Simulation summary

Compound & Space group & Case & Theory & Mean atomic volume [A^3/atom] & expt. \\
\hline
ordered Ge0.5Si0.5C & P-4m2, no. 115 & ε_biax = +2.4% in the (001) plane & GFN1-xTB (tight binding) & 12.1 & - \\
CuPt-ordered GaAs0.5P0.5 & - & - & PET-OMat-S (machine-learned potential) & 22.3 & - \\
In2SbAlAs4 & R3m, no. 160 & - & r²SCAN & 28.0 & - \\
Hf2Au3Cu & P4mm, no. 99 & - & r²SCAN & 17.6 & - \\
Ta2CoRu5 & I4/mmm, no. 139 & pressure: 3 GPa & r2SCAN+SOC & 14.0 & - \\
SrPbZnO2ICl & Cm, no. 8 & - & MACE-MPA-0 (machine-learned potential) & 24.4 & - \\
Pb2AlNbO6 & Fm-3m, no. 225 & - & GGA-PBEsol & 12.0 & - \\
spinel CdGa2O4 & - & - & MS1 & 11.7 & - \\
Sr6Ag3AlSn2 & C2 & +1% uniaxial strain along [001] & GGA-PBEsol & 32.0 & - \\
Zr2Ge & I4/mcm & - & LDA & 18.9 & - \\
Pb3SnS4 & P4/mmm & - & GGA-PBEsol & 25.2 & - \\
InGa3N3As & P3m1, no. 156 & - & PET-OMAD-S (machine-learned potential) & 14.8 & - \\
YZr4O9 & P1, no. 1 & pressure: 5 GPa & PET-OMat-S (machine-learned potential) & 12.1 & - \\
CuCdAlSe3 & Cm, no. 8 & - & PET-MAD-S 1.6 (machine-learned potential) & 23.8 & - \\
Pb4Cd2S3Se3 & C2/m & +1.5% uniaxial strain along [010] & PET-OMat-S (machine-learned potential) & 26.6 & - \\
Cu3AlNi2O6 & C2/m, no. 12 & - & HSE03 & 10.2 & - \\
Ga5N4P & R3m, no. 160 & - & GGA-PBEsol & 12.9 & - \\
Ta2NbAsP2 & Amm2, no. 38 & - & PET-MAD-S 1.6 (machine-learned potential) & 16.4 & - \\
Ba2CuAgCd2S5 & Cm & +0.75% biaxial strain in the (001) plane & GGA-PBEsol & 22.8 & - \\
CsZnP & P6_3/mmc, no. 194 & - & GGA-PBEsol & 27.4 & - \\
ordered Sr0.5Ca0.5Rh2Sn2 & Cmmm, no. 65 & - & r²SCAN & 22.2 & - \\
NbNi6Sn & P4/mmm, no. 123 & - & GGA-PBEsol & 12.2 & - \\
CaHg2ZnS4 & P3m1, no. 156 & - & PET-OMAD-S (machine-learned potential) & 24.8 & - \\
AgIn2BiI6 & R3, no. 146 & - & vdW-DF3-opt2 & 40.6 & - \\
FeSi-type RuSi & - & +1.5% [001] uniaxial strain & HSE & 12.9 & - \\
ordered Cd0.6Mg0.4Se0.2Te0.8 & I-4m2, no. 119 & - & PET-OMat-S+D3(BJ) (machine-learned potential) & 32.4 & - \\
Ca2HgNSb & P4/mmm, no. 123 & - & TM & 21.6 & - \\
YCo4Ga & F-43m, no. 216 & -1% [001] uniaxial strain & HSE & 15.1 & - \\
Na2PtI6 & R-3 & +1.5% uniaxial strain along [11-20] & HSE06+D3(BJ) & 32.7 & - \\
Bi4S5Te & C2/m & - & GGA-PBEsol & 30.0 & - \\
PdPtH6 & R-3, no. 148 & ε_biax = -0.8% in the (10-10) plane & r²SCAN & 8.5 & - \\
Au2S & Pn-3m, no. 224 & - & GGA-PBEsol & 23.9 & volume 21.09 Å³/atom (diffraction) \\